DFT results

Formula, Symmetry, Case, experimental value, Method, Remark, Result
S₃SnTl (10-1) surface, "P-1, triclinic", -, -, r2SCAN, -, surface energy σ 0.23 J m-2
Be₁₂W (110) surface, "I4/mmm, tetragonal", -, -, r2SCAN, "on (110), nearest to Be", "E_a(H₂(g) dissociative adsorption, r2SCAN) 0.061 eV"
B₆Ga₂Ni₂₁, "Fm-3m, cubic", -, -, r2SCAN, -, cell volume per atom 9.6 Å³ per atom
CdHg₃Mg₈Se₁₂, "P1, triclinic", -, -, HSEsol, -, formation energy per atom -1.07 eV/atom
BiO₃Tl, "R3c, rhombohedral", -, -, G0W0@r2SCAN, -, calculated G₀W₀ quasiparticle band gap 2.50 eV
La₃Si₃Zn (130) surface, "Cmcm, orthorhombic", -, -, r2SCAN, -, surface energy σ 0.93 J m-2
CaTe₅Zn₄ (11-21) surface, "P3m1, trigonal", -, -, r2SCAN+rVV10, -, surface energy σ 0.36 J m-2
Mo₁₅O₄₈PoY₁₆, "P-1, triclinic", -, -, r2SCAN+U, -, formation energy per atom -2.90 eV/atom
BaAu11Ga, C2/m, -, -, r2SCAN, -, cell volume per atom 19.6 Å³ per atom
BiIn₂Sn, "P4mm, tetragonal", -, -, r2SCAN+rVV10, -, cell volume per atom 27.7 Å³ per atom
Nd2Be2SiO7, P-421m, -, -, r2SCAN, -, ρ_calc 5.45 g/cm3; E_hull (compound itself excluded from the hull) -19 meV/atom
orthorhombic perovskite NaO₃Ta (010) surface, "Pnma, orthorhombic", -, -, r2SCAN, may be polar, surface energy σ 1.79 J m-2
MgSTeZn, "P3m1, trigonal", -, -, HSE06, -, calculated VBM–CBM gap 2.41 eV
CrVO4-type InO₄P, -, -, volume = 11.75 Å³/atom (diffraction), HSE06, -, cell volume per atom 12.3 Å³ per atom
kesterite-type Cu₂GeS₄Zn, -, -, -, NEVPT2, -, Co²⁺ ⁴T_1(F) absorption band energy 0.944 eV; energy of the ⁴T_1(⁴P) absorption band of Co²⁺ 2.42 eV
KNaTe, "Pnma, orthorhombic", -, -, HSE06+D3, -, formation energy per atom -1.19 eV/atom
Pt, Fm-3m, no spin, -, r2SCAN, -, formation energy per atom 0.00 eV/atom
Fe7Al3, C2/m, -, -, r2SCAN, -, ρ_calc 6.36 g/cm3; E_hull (compound itself excluded from the hull) 36 meV/atom; cohesive energy per atom 4.52 eV/atom; density of states at the Fermi energy 0.41 per eV per atom
GeO₆Ti₂, "P321, trigonal", no spin, -, r2SCAN, -, formation energy per atom -2.79 eV/atom
MnScSi, "P-62m, hexagonal", -, -, r2SCAN, -, formation energy per atom -0.67 eV/atom
C36 MgNi₂, -, -, formation enthalpy = -13.5 kcal/mol (298 K), r2SCAN, -, formation energy per atom -0.17 eV/atom
BeCN₂, "I-4m2, tetragonal", Sb interstitial, -, "the study of a defect (r2SCAN, against HSE06's band edges)", -, "E_form (mid-gap Fermi level, growth conditions favoring the defect) 7.34 eV; midgap interstitial formation energy E_form relative to the elemental phase 7.34 eV"
tetragonal MgMn₂O₄, -, -, -, r2SCAN+U, -, formation energy per atom -2.33 eV/atom
Bi2TiO5, Cmc21, -, -, r2SCAN, -, bulk modulus 40 GPa